First-principles data

SevenNet-l3i5 (machine-learned potential) run on LiCaHgAl [F-43m] (remark: without LO-TO splitting) finished: maximum zone-center phonon frequency (no LO-TO splitting) = 264 1/cm
GGA-PBEsol run on body-centered cubic Mo, +2.4% uniaxial strain along [111] finished: DOS near EF (about ±0.2 eV) = 0.622 states/eV per atom, average band velocity magnitude at EF = 8.022 10⁵ m/s, energy relative to the unstrained structure = 7.397 meV/atom, uniaxial stress σ (positive in tension) = 5.944 GPa
GFN1-xTB (tight binding) run on Ge₃Si₇ [Cm, #8], +1% biaxial strain in the (100) plane finished: volume = 22.9 Å³ per atom
rev-vdW-DF2 run on WSnSe₄ [Pmn2₁, #31], at 1 GPa finished: lattice constant a = 3.565 angstrom, b-axis lattice constant = 6.891 angstrom, c-axis lattice parameter = 11.64 angstrom, calculated density = 7.180 g/cm^3, average distance from each atom to its closest neighbor = 2.549 angstrom, shortest Sn–X distance (X in the first shell) = 2.714 angstrom
GGA-PBE run on Cu₃Mn₃AsSb₂ [P3m1, #156] (remark: doubtful: it includes the strain energy of another functional's geometry) finished: ΔHf = 0.11 eV per atom
rigid-ion Morse (force field) run on BaSrO2 [R-3m], -4.5% biaxial strain in the (0001) plane finished: volume = 17.9 Å³ per atom
MACE-MPA-0 (machine-learned potential) run on Sr₂BiNbO₆ [P4/mmm, #123] finished: volume = 15.6 Å³ per atom
GGA-PBEsol run on Cs₂SbCl₆ [I4₁/amd, #141] finished: lattice constant a = 10.35 angstrom, c-axis lattice parameter = 20.60 angstrom, calculated density = 3.614 g/cm^3, average distance from each atom to its closest neighbor = 2.761 angstrom, shortest Cs–X distance (X in the first shell) = 3.609 angstrom, first-shell Cs bond distance (max.) = 3.711 angstrom; vs experiment: a = 10.465, c = 21.009 Å (powder neutron diffraction)
PW91 run on TiWAl [Fmm2, #42], -0.8% uniaxial strain along [010] finished: DOS near EF (about ±0.2 eV) = 0.842 states/eV per atom, energy relative to the unstrained structure = 0.801 meV/atom, uniaxial stress σ (positive in tension) = -1.812 GPa
GGA-PBE run on AgCrSe₂ [R3m, #160], -3% biaxial strain in the (11-20) plane finished: strain component in the direction normal to (112̄0) = 3.190 %
rSCAN run on GaAlNAs [R3m, #160] finished: DOS near EF (about ±0.2 eV) = 0.113 states/eV per atom
GGA-PBEsol run on Te [Pm3̄m, #221] finished: incompressibility = 60 GPa; vs experiment: Te (P3221): bulk modulus 19 GPa
r²SCAN run on Y₂AlBN₄ [Cm, #8], at 10 GPa finished: lattice constant a = 10.72 angstrom, b-axis lattice constant = 3.282 angstrom, c-axis lattice parameter = 6.127 angstrom, calculated density = 4.647 g/cm^3, average distance from each atom to its closest neighbor = 1.764 angstrom, shortest Y–X distance (X in the first shell) = 2.134 angstrom
PET-OMAD-S (machine-learned potential) run on KNbSe2 [P63/mmc] finished: volume = 22.2 Å³ per atom; vs experiment: volume 22.34 Å³/atom (diffraction)
GGA-PBE run on CaSiO₃ [R3̄c, #167] finished: ΔHf = -2.80 eV per atom; vs experiment: CaSiO3 (pseudowollastonite (α)): formation enthalpy -377.4 kcal/mol (298 K)
r²SCAN+D3(BJ) run on H2O [P42nm], +2.4% uniaxial strain along [001] finished: average electron effective mass = 0.45 m_0
revPBE run on cubic BaZrO₃ finished: average electron effective mass = 0.51 m_0
MACE-MPA-0+D3(BJ) (machine-learned potential) run on lithium formate monohydrate (LiCH₃O₃), -1% biaxial strain in the (001) plane finished: volume = 9.8 Å³ per atom
Stillinger-Weber (force field) run on Cd₄S₃Se [Pmm2, #25], +1.6% biaxial strain in the (001) plane finished: volume = 26.0 Å³ per atom
PW91 run on cubic perovskite SrSnO₃, at 7.5 GPa finished: average electron effective mass = 0.22 m_0
GGA-PBEsol run on Hf₅CN₄ [R3̄m, #166], -1.5% biaxial strain in the (0001) plane finished: DOS near EF (about ±0.2 eV) = 0.269 states/eV per atom
rigid-ion Morse (force field) run on MgZnO₂ [P3m1, #156], +0.5% biaxial strain in the (0001) plane finished: energy relative to the unstrained structure = 0.283 meV/atom, mean biaxial stress (tension positive) = 0.733 GPa
r²SCAN run on PbWO₄ [I4₁/amd, #141] finished: elastic Debye temperature θD = 195.9 K
r²SCAN run on KCuO [F4̄3m, #216] finished: volume = 16.1 Å³ per atom; vs experiment: KCuO (I-4m2): volume 19.82 Å³/atom (diffraction)